Calculated properties

Calculations on Ca2LaO6Ta in C2/m, monoclinic with PBEsol yield a lowest zone-centre optic mode frequency (negative when imaginary) of -38.63 1/cm, a direction-averaged optical dielectric constant of 4.510 and an isotropically averaged refractive index n(λ → ∞) of 2.124. With r2SCAN, we obtain for 2H-GaP (pressurized to 1.5 GPa) a volume per atom of 19.9 Å³ per atom. Experiment gives GaP (F-43m) at ambient pressure a volume of 20.24 Å³/atom (diffraction). With r2SCAN, we obtain for CNTaZr2 in C2, monoclinic a formation energy of -1.11 eV per atom. With r2SCAN+D4, we obtain for Cd2Hg2MgS6Zn in Cm, monoclinic a CBM effective mass of 0.15 m_e. Calculations on BrCl5GaGeK in P1, triclinic with PBEsol (remark: without LO-TO splitting) yield a highest optical phonon frequency at Γ of 282 1/cm. With r2SCAN, we obtain for CdPt3O6 in Cmmm a bulk modulus B of 219 GPa. Calculations on ordered Cd0.5Hg0.5S in P3m1, trigonal with HSE06 yield a volume per atom of 25.7 Å³ per atom. Calculations on ordered CuGaTe1.5S0.5 in C2, monoclinic with PET-OMat-S (machine-learned potential) (remark: without LO-TO splitting) yield a highest optical phonon frequency at Γ of 277 1/cm. Calculations on AuO2Sc in R-3m, rhombohedral with LDA yield a formation energy of -2.50 eV per atom. Calculations on BaCa2Na3P2Sb in Amm2, orthorhombic with MACE-MPA-0 (machine-learned potential) yield a formation energy of -0.75 eV per atom. Calculations on V2ZnZr3 in P4/mmm, tetragonal (lattice fixed to that of Zr3Ti2Zn) with PBEsol yield a near-Fermi-level density of states (DOS, window half-width ≈ 0.2 eV) of 1.522 states/eV per atom. Calculations on AlMg5Pd in P4/mmm, tetragonal with r2SCAN yield a near-Fermi-level density of states (DOS, window half-width ≈ 0.2 eV) of 0.315 states/eV per atom. With PBEsol, we obtain for AgCu5 in R32, rhombohedral a bulk modulus B of 155 GPa. Calculations on Co3Si4W in R3, rhombohedral with PET-OMat-S (machine-learned potential) yield a lowest zone-centre optic mode frequency (negative when imaginary) of 122.4 1/cm. Calculations on Ba3B2Sn3O12 in P-62m with r2SCAN yield a formation energy of -2.50 eV per atom. With r2SCAN+D3(BJ), we obtain for Ba4ClSbTe2 in I4/mmm, tetragonal (remark: doubtful) a direction-averaged optical dielectric constant of 5.930 and an isotropically averaged refractive index n(λ → ∞) of 2.435. With MACE-MPA-0 (machine-learned potential), we obtain for C2SeSnZr4 in P-6m2, hexagonal a G_VRH of 88.58 GPa, a polycrystalline Young's modulus (Hill) of 221.2 GPa, an elastic stiffness c11 of 255.8 GPa, an elastic stiffness c12 of 84.15 GPa, an elastic stiffness c13 of 93.67 GPa and an elastic stiffness c33 of 266.7 GPa. Calculations on CoGdGe3 in Fmm2, orthorhombic with PBEsol yield a volume per atom of 17.3 Å³ per atom. Calculations on CoTa2 in I4/mcm, tetragonal (-1% equibiaxial strain in (110)) with PET-OMAD-S (machine-learned potential) yield a lowest zone-centre optic mode frequency (negative when imaginary) of 95.21 1/cm. With MS0, we obtain for AlCu2Ti in Fm-3m, cubic (-0.8% equibiaxial strain in (001)) a volume per atom of 13.2 Å³ per atom. In experiments on unstrained AlCu2Ti (Fm-3m), the volume is 13.66 Å³/atom (diffraction). Calculations on Hf3Nb5Ru4 in I4/mmm, tetragonal (+2% uniaxial deformation along [001]) with SevenNet-l3i5 (machine-learned potential) yield a lowest zone-centre optic mode frequency (negative when imaginary) of -42.82 1/cm. Calculations on Na2PS4Tl in I-42m, tetragonal with evGW0@r2SCAN yield a calculated Eg (direct) of 4.525 eV. With PET-OMat-S (machine-learned potential), we obtain for L10 FePt in P4/mmm (remark: without LO-TO splitting) a highest optical phonon frequency at Γ of 219 1/cm. With PBEsol, we obtain for FeGe2Mo5 in P-4m2, tetragonal a bulk modulus B of 237 GPa.